Calculations on monoclinic Ga2O3 with DFT-r2SCAN (remark: without LO-TO splitting) yield a highest Γ-point phonon frequency of 761 cm-1. When it is measured, the highest zone-centre phonon is 767 cm⁻¹ (at room temperature, by Raman scattering, on a single crystal).

Calculations on Sr2Ir2GaSi in P4mm with DFT-r2SCAN yield an electrical resistivity at 300 K of 34.5 μΩ-cm.

Calculations on NbGeAs in I4mm with r2SCAN+SOC yield a density of electronic states g(E) within roughly 0.2 eV on either side of the Fermi level of 0.431 states/eV per atom and a Fermi velocity averaged over the Fermi surface of 6.245 10⁵ m/s.

With PET-MAD-S 1.6 (machine-learned potential), we obtain for TaRh2Ga in P4/mmm a bulk elastic modulus of 206 GPa.

With DFT (LDA), we obtain for AgAlSn in F-43m a density of electronic states g(E) within roughly 0.2 eV on either side of the Fermi level of 0.320 states/eV per atom, a Fermi velocity averaged over the Fermi surface of 11.08 10⁵ m/s, a G_VRH of 15.62 GPa, a VRH-averaged elastic modulus E of 44.00 GPa, a second-order elastic constant C11 of 94.68 GPa and a second-order elastic constant C12 of 72.78 GPa.

Calculations on post-perovskite MgGeO3 (+2% biaxial strain parallel to (010), zero out-of-plane strain) with DFT-r2SCAN (remark: without LO-TO splitting) yield a highest Γ-point phonon frequency of 710 cm-1. As measured, unstrained MgGeO3 (R-3) has a highest zone-centre phonon of 722 cm⁻¹ (powder, Raman and infrared spectroscopy).

With PET-OMat-S (machine-learned potential), we obtain for Zn2N in Pnnm (keeping the Co2N lattice) a wavenumber of the lowest-lying optical phonon at the Brillouin zone centre (negative if imaginary) of -134.5 cm-1.

With r2SCAN+SOC, we obtain for CoIrPt8 in P4/m a calculated band gap of 0.00 eV.

Calculations on CaCuPtSi2 in I-4m2 (+2.4% biaxial strain in the (001) plane) with PET-OMAD-S (machine-learned potential) yield an atomic volume of 16.8 Å³/atom.

With SevenNet-0 (machine-learned potential), we obtain for Mg3Sc4Cu in P4/mmm (remark: doubtful: it relaxed to a cell whose proportions differ from the given one's by over 8%) a second-order elastic constant C44 of 24.84 GPa, a Voigt-Reuss-Hill Poisson ratio ν_VRH of 0.381, a longitudinal wave velocity of the polycrystalline aggregate of 5.200 km s⁻¹, a polycrystalline transverse sound velocity of 2.279 km s⁻¹ and a θ_D^el of 274.7 K.

With DFT-r2SCAN, we obtain for AlInV2O8 in C2/m a polycrystalline transverse sound velocity of 3.720 km s⁻¹ and a θ_D^el of 536.1 K.

Calculations on Ta4Au in I4/m with PET-OMAD-S (machine-learned potential) yield an atomic volume of 17.5 Å³/atom.

With DFT-PBEsol, we obtain for Pb3ZnSe2Te2 in R3m a ρ_calc of 8.091 g cm⁻³, a mean NN distance of 2.954 angstrom, a lattice parameter along the a axis of 4.291 angstrom, a lattice constant c of 42.47 angstrom and an average Zn-site bond length (6 nearest neighbors) of 2.850 angstrom.

Calculations on K2MgC2O6 in R-3m with DFT-r2SCAN yield a calculated minimum direct band gap of 4.791 eV.

With LAK, we obtain for V6SiAs in Pm-3 a calculated band gap of 0.00 eV.

Calculations on SrClI in Pnma with DFT-HSE06 yield a calculated minimum direct band gap of 4.800 eV.

With DFT-HSE06, we obtain for Lu2PtAl in Amm2 an enthalpy of formation of -0.93 eV atom⁻¹.

With optB88-vdW, we obtain for WSe2 in R-3m an atomic volume of 21.3 Å³/atom. When WSe2 (P63/mmc) is measured, the volume is 20.15 Å³/atom (diffraction).

With DFT-HSE06, we obtain for La2AuGe in Amm2 (remark: without LO-TO splitting) a highest Γ-point phonon frequency of 147 cm-1.

Calculations on Nb5MoSn2 in P-4m2 with DFT-PBEsol yield an atomic volume of 17.8 Å³/atom.

Calculations on Fe3PbSb2 in P-6m2 with DFT-PBEsol yield a net magnetization of 1.08 Bohr magnetons per atom.

Calculations on CsAlH2 in Cmcm with DFT-r2SCAN yield a CBM effective mass of 0.29 m₀.

With DFT-HSE06, we obtain for Ge5SSe2Te2 in R3m (-1% biaxial strain in the (0001) plane) a calculated band gap of 0.27 eV.

Calculations on SrAg5 in P6/mmm with DFT-HSE06 yield a calculated band gap of 0.00 eV.

Calculations on NiZrO3 in R-3 (+1.5% biaxial strain parallel to (10-10), zero out-of-plane strain) with DFT (LDA) yield a largest local spin magnetic moment μ_spin of 1.517 Bohr magnetons.

Calculations on TiTaCuC in R3m with PET-MAD-S 1.6 (machine-learned potential) yield a G_VRH of 60.85 GPa, a VRH-averaged elastic modulus E of 162.0 GPa, a second-order elastic constant C11 of 273.6 GPa, a second-order elastic constant C12 of 106.7 GPa, a second-order elastic constant C13 of 115.3 GPa and a second-order elastic constant C33 of 223.1 GPa.

With DFT (LDA), we obtain for bcc Mo (+0.8% equibiaxial strain in (110)) a density of electronic states g(E) within roughly 0.2 eV on either side of the Fermi level of 0.601 states/eV per atom, a Fermi velocity averaged over the Fermi surface of 8.128 10⁵ m/s, an E_strain of 3.051 meV/atom and an average in-plane stress (tensile positive) of 3.776 GPa.

Calculations on Zr4C3N in Cmmm with DFT-r2SCAN yield an atomic volume of 12.8 Å³/atom.

With DFT-PBEsol, we obtain for CaPb4S5 in Immm a calculated band gap of 0.69 eV.

Calculations on Ti4CAs2N in P-3m1 (keeping the Ti4CSb2N lattice) with DFT-HSE06 yield a density of electronic states g(E) within roughly 0.2 eV on either side of the Fermi level of 0.418 states/eV per atom.

Calculations on AgTaO3 in C2/m with DFT-PBEsol yield an atomic volume of 14.4 Å³/atom. In experiments on AgTaO3 (R3c), the volume is 12.10 Å³/atom (diffraction).

With HSE12, we obtain for HfCoCuAl in Pmm2 a density of electronic states g(E) within roughly 0.2 eV on either side of the Fermi level of 0.432 states/eV per atom and a Fermi velocity averaged over the Fermi surface of 5.209 10⁵ m/s.